{"compound": "nickel (Ni)", "method": "PBE", "average volume per atom [A^3/atom]": 10.9, "experimental value": "volume 10.94 Å³/atom (293 K, diffraction)"}
{"compound": "hexagonal indium monotelluride (InTe)", "space_group": "P6_3/mmc, #194", "system": "uniaxially strained by +1.5% along [11-20]", "method": "PBE0", "calculated minimum vertical band gap [eV]": 1.409, "experimental value": "InTe (P63/mmc): band gap 2.1 eV (film, 1 layer, scanning tunnelling spectroscopy)"}
{"compound": "tetragonal VTaS5", "space_group": "I4mm, #107", "system": "at 1 GPa", "method": "PBEsol", "cell parameter a [Å]": 6.247, "c-axis lattice parameter [Å]": 10.94, "calculated density [g cm⁻³]": 3.052, "mean nearest-neighbour (NN) spacing [Å]": 2.202, "smallest first-neighbour distance of tantalum [Å]": 2.235, "maximum first-shell Ta–neighbour separation r_max [Å]": 2.329}
{"compound": "monoclinic magnesium metasilicate (MgSiO3)", "space_group": "C2/m, #12", "method": "rigid-ion Morse (force field)", "bulk modulus [GPa]": 145, "experimental value": "MgSiO3 (akimotoite): bulk modulus 212 GPa (adiabatic)"}
{"compound": "orthorhombic Ti3SiO8", "space_group": "Cmmm, #65", "method": "HSE06", "calculated energy band gap [eV]": 3.16}
{"compound": "orthorhombic Si3Ge2C3", "space_group": "Cmm2, #35", "system": "-0.75% (001) biaxial strain", "method": "PBE", "maximum first-shell C–neighbour separation r_max [Å]": 2.080, "out-of-plane strain normal to (001) [%]": 0.538}
{"compound": "trigonal AlIn3P3As", "space_group": "P3m1, #156", "method": "GLLB-SC", "electron band mass [m_e]": 0.10}
{"compound": "monoclinic Al2InScN4", "space_group": "Pm, #6", "system": "+1% (100) biaxial strain", "method": "SevenNet-l3i5+D3(BJ) (machine-learned potential)", "strain energy E_s [meV/atom]": 2.118, "average in-plane stress (tensile positive) [GPa]": 2.694}
{"compound": "tetragonal Zn2Mg5O7", "space_group": "I4/mmm, #139", "system": "uniaxially strained by -1.2% along [001]", "method": "PBE", "cell parameter a [Å]": 3.036, "c-axis lattice parameter [Å]": 29.53, "calculated density [g cm⁻³]": 4.443, "mean nearest-neighbour (NN) spacing [Å]": 2.102, "smallest first-neighbour distance of magnesium [Å]": 2.082, "maximum first-shell Mg–neighbour separation r_max [Å]": 2.147}
{"compound": "BiGaO3", "space_group": "Pm-3m", "method": "MACE-MPA-0+D3(BJ) (machine-learned potential)", "G_VRH [GPa]": 84.87, "Hill-averaged Young's modulus [GPa]": 221.9, "C11 [GPa]": 285.0, "C12 [GPa]": 145.7, "C44 [GPa]": 96.86, "Poisson's ratio (Voigt–Reuss–Hill average)": 0.307}
{"compound": "trigonal AlIn7P3Sb5", "space_group": "P3m1, #156", "method": "vdW-DF2", "average volume per atom [A^3/atom]": 35.3}
{"compound": "monoclinic Bi2Na2S3Te", "space_group": "Cm, #8", "system": "uniaxially strained by +0.8% along [100]", "method": "PBE0@PBE", "calculated minimum vertical band gap [eV]": 2.559}
{"compound": "monoclinic IrPd3", "space_group": "C2/c, #15", "method": "PET-OMat-S (machine-learned potential)", "remark": "without LO-TO splitting", "highest optical phonon frequency at Γ [cm⁻¹]": 231}
{"compound": "hexagonal YC6", "space_group": "P6_3/mmc, #194", "method": "MACE-MPA-0 (machine-learned potential)", "minimum optical phonon frequency ω_min at the Γ point (imaginary modes negative) [cm⁻¹]": 62.16}
{"compound": "D022 VAl3", "space_group": "I4/mmm", "method": "PBEsol", "E_form [eV atom⁻¹]": -0.29, "experimental value": "formation enthalpy -111 kJ/mol (at 298 K, by calorimetry)"}
{"compound": "Zr2SiGe", "space_group": "Pmn21", "system": "-1% biaxial strain in the (001) plane", "method": "PBEsol", "average volume per atom [A^3/atom]": 17.5}
{"compound": "trigonal ordered Ga0.5Al0.5N", "space_group": "P3m1, #156", "system": "P3m1-type order, 50% pairs of dissimilar atoms", "method": "PBE", "energy difference ΔE with respect to the P3m1 arrangement having 25% dissimilar-atom pairs [meV/atom]": 1.140}
{"compound": "D022 VPd3", "space_group": "I4/mmm", "system": "on the lattice of TaPd3", "method": "WC", "calculated energy band gap [eV]": 0.00}
{"compound": "Li2BiSbO4", "space_group": "Pmma", "method": "PBE", "E_form [eV atom⁻¹]": -1.45}
{"compound": "rhombohedral Zn3Mg4O7", "space_group": "R-3m, #166", "method": "PBE", "average volume per atom [A^3/atom]": 9.9}
{"compound": "Na2CO3", "space_group": "C2/m", "system": "+1% biaxial strain in the (010) plane", "method": "PBEsol", "strain energy E_s [meV/atom]": 0.396, "average in-plane stress (tensile positive) [GPa]": 0.811}
{"compound": "ordered W0.5Mo0.5Se2", "system": "two-dimensional (2D) nanosheet", "method": "PBE", "mean nearest-neighbour (NN) spacing [Å]": 2.543, "thickness between the outermost atoms [Å]": 3.348, "cell parameter a [Å]": 3.320, "unit-cell edge length b [Å]": 5.752, "mean bond length between the Se site and its 3 nearest neighbours [Å]": 2.545}
{"compound": "lonsdaleite (C)", "space_group": "P63/mmc", "system": "at 8 GPa", "method": "PBEsol+D3", "average volume per atom [A^3/atom]": 5.5, "experimental value": "C (P63/mmc) at ambient pressure: volume 5.66 Å³/atom (diffraction)"}
{"compound": "orthorhombic GaScYN3", "space_group": "Imm2, #44", "system": "-1.5% (001) biaxial strain", "method": "MACE-MPA-0+D3(BJ) (machine-learned potential)", "average volume per atom [A^3/atom]": 11.5}
{"compound": "PdNi5Al6", "space_group": "C2/m", "system": "+1.5% biaxial strain in the (010) plane", "method": "PBEsol", "cell parameter a [Å]": 8.337, "unit-cell edge length b [Å]": 5.677, "c-axis lattice parameter [Å]": 6.568, "calculated density [g cm⁻³]": 6.321, "mean nearest-neighbour (NN) spacing [Å]": 2.492, "smallest first-neighbour distance of nickel [Å]": 2.484}
{"compound": "trigonal NiCo2Si6", "space_group": "P-3m1, #164", "system": "-1.5% (0001) biaxial strain", "method": "PET-OMAD-S (machine-learned potential)", "strain energy E_s [meV/atom]": 5.902, "average in-plane stress (tensile positive) [GPa]": -4.950}
{"compound": "tetragonal SnHfSr2O6", "space_group": "I4/m, #87", "system": "-2% (001) biaxial strain", "method": "PBEsol", "cell parameter a [Å]": 5.588, "c-axis lattice parameter [Å]": 8.339, "calculated density [g cm⁻³]": 7.250, "mean nearest-neighbour (NN) spacing [Å]": 2.145, "smallest first-neighbour distance of strontium [Å]": 2.568, "maximum first-shell Sr–neighbour separation r_max [Å]": 2.794}
{"compound": "monoclinic AlGaSe3", "space_group": "C2/m, #12", "method": "PET-OMat-S (machine-learned potential)", "G_VRH [GPa]": 29.42, "Hill-averaged Young's modulus [GPa]": 74.85, "Poisson's ratio (Voigt–Reuss–Hill average)": 0.272, "polycrystalline longitudinal elastic wave velocity v_l [km s⁻¹]": 4.421, "transverse sound velocity v_t of the polycrystalline aggregate [km s⁻¹]": 2.474, "Debye characteristic temperature from elastic data [K]": 288.1}
{"compound": "orthorhombic ordered AlP0.25As0.75", "space_group": "Pmm2, #25", "system": "-2.4% (001) biaxial strain", "method": "PBEsol", "cell parameter a [Å]": 3.889, "unit-cell edge length b [Å]": 7.780, "c-axis lattice parameter [Å]": 5.756, "calculated density [g cm⁻³]": 3.467, "mean nearest-neighbour (NN) spacing [Å]": 2.400, "smallest first-neighbour distance of phosphorus [Å]": 2.365}
{"compound": "monoclinic Ru5Nb3MoTi", "space_group": "Pm, #6", "method": "PBE", "average volume per atom [A^3/atom]": 15.5}
{"compound": "trigonal ordered In0.75Ga0.25Se", "space_group": "P3m1, #156", "system": "under biaxial strain of +1% in the (11-20) plane, other dimensions fixed", "method": "PBE+D3(BJ)", "strain energy E_s [meV/atom]": 0.969, "average in-plane stress (tensile positive) [GPa]": 0.589}
{"compound": "NiAs-type molybdenum mononitride", "system": "under biaxial strain of +2.25% in the (11-20) plane, other dimensions fixed", "method": "PBEsol", "near-Fermi-level density of states (DOS, window half-width ≈ 0.2 eV) [states/eV per atom]": 0.507, "Fermi-surface average of v_F [10⁵ m/s]": 6.568, "strain energy E_s [meV/atom]": 27.66, "average in-plane stress (tensile positive) [GPa]": 19.35}